Q: What does r2SCAN meta-GGA give for the BaCuTe2 (111) surface in P4/nmm?
A: The specific surface energy is 0.30 J/m2.

Task: estimate the r2SCAN meta-GGA result for Be35NiSe36 in P1.
Answer: V/N 18.1 Å³/atom

Task: estimate the r2SCAN meta-GGA result for the ScHf6N (001) surface in C2/c.
Answer: specific surface energy 1.92 J/m2

Task: estimate the DFT (PBEsol) result for Tl2Cu2SnS4 in Ibam.
Answer: V/N 21.9 Å³/atom
When it is measured, the volume is 22.58 Å³/atom (175 K, diffraction).

Task: estimate the DFT (PBEsol) result for Sc3Mg4Al in Immm.
Answer: incompressibility 52 GPa

Task: estimate the HSE06 with spin-orbit coupling where it matters, at 300 K result for Ruddlesden–Popper Sr3Ti2O7 in I4/mmm (carriers: electrons).
Answer: HSE06 electron DOS mass 1.41 m0

Task: estimate the r2SCAN meta-GGA result for AlHf6N3 in P21/m.
Answer: V/N 15.4 Å³/atom

Task: estimate the r²SCAN+rVV10 result for Au2TlBi4 in P42/mnm.
Answer: V/N 28.6 Å³/atom

Task: estimate the r²SCAN+U result for cubic ZrV2O7 in Pa-3.
Answer: V/N 17.7 Å³/atom

Q: What does HSE06 hybrid DFT give for BaV2O6 in C222?
A: The calculated band gap is 4.34 eV.

Task: estimate the a search for surface states (r²SCAN) result for ZnGaAsS in R3m.
Answer: calculated in-gap extent of unoccupied surface states below the bulk CBM 0.00 eV, calculated intrusion of filled surface bands into the bulk gap 0.00 eV and calculated total extent of surface states into the band gap 0.00 eV

Q: What does r²SCAN+rVV10 give for Ag2MgGeTe4 in I-4?
A: The mass density is 5.44 g cm⁻³, the signed distance to the hull of all other phases (positive above) is 26 meV per atom and the cohesive energy is 3.07 eV/atom.